DFT results

Compound; Symmetry; System; Functional; Remark; Volume per atom [Å³/atom]; experimental value
CrB-type zirconium monosilicide; -; -; r²SCAN+D3(BJ); -; 17.4; volume 17.49 Å³/atom (diffraction)
hexagonal Ni3TiGe2; P6_3/mmc; -; PBEsol; -; 12.4; -
wolframite-type indium orthotantalate; -; (001) plane strained biaxially by +0.5%; PBEsol; -; 12.2; unstrained InTaO4 (P2/c): volume 11.98 Å³/atom (diffraction)
tetragonal ZnHf8; I4/mmm; at p = 2 GPa; PET-MAD-S 1.6 (machine-learned potential); -; 20.8; -
hexagonal chromous sulfide; P6_3/mmc; -; vdW-DF-cx; not the ground state; 13.9; volume 14.81 Å³/atom (diffraction)
monoclinic Bi5PbHg2; Cm; -; LDA; -; 28.3; -
orthorhombic LiPtLa2Mg4; Amm2; -; r²SCAN+SOC; -; 24.6; -
tetragonal ordered Sr0.5Ca0.5S2; P4/nbm; -; r2SCAN; -; 22.5; -
monoclinic CH6N4O4; P2_1/c; at p = 8 GPa; rVV10; -; 7.2; CH6N4O4 (P21/c) at ambient pressure: volume 9.09 Å³/atom (296 K, diffraction)
rhombohedral GeI3; R-3; -; MACE-MPA-0+D3(BJ) (machine-learned potential); -; 41.2; -
Mn2Co21B6; Fm-3m; -0.75% biaxial strain in the (001) plane; PET-OMat-S (machine-learned potential); -; 9.5; -
monoclinic MgBa5; C2/m; -; r²SCAN+SOC; -; 57.9; -
trigonal Cd3Au4Hf2; P-3m1; -; PBEsol; -; 18.6; -
monoclinic ordered Ga0.625Al0.375Sb0.625As0.375; Pm; -; r2SCAN; -; 27.1; -
tetragonal Co3W; P4/mmm; -; PBEsol; -; 11.7; Co3W (P63/mmc): volume 11.69 Å³/atom (diffraction)
rhombohedral Ga4BP5; R3m; -; HSE12; -; 18.5; -
rhombohedral Rb3TeO3F3; R3; -; PBEsol; -; 19.0; -
K2Sc2As2O; I4/mmm; -; rev-vdW-DF2; -; 22.8; -
rhombohedral AlNaSSe; R3m; -; PBEsol; -; 19.3; -
tetragonal InCs2H4F; P4/mmm; -; HSE06; -; 23.2; -
hexagonal SnTi2N; P6_3/mmc; (0001) plane strained biaxially by -2%; N12; -; 13.8; -
tetragonal Ti5C4; I4/m; -; GFN1-xTB (tight binding); -; 10.8; -
monoclinic GaAg2Au2; C2/c; -; PET-OMat-S (machine-learned potential); -; 17.7; -
rhombohedral Ga3In4P3As4; R3m; at p = 1.5 GPa; PBEsol; -; 24.1; -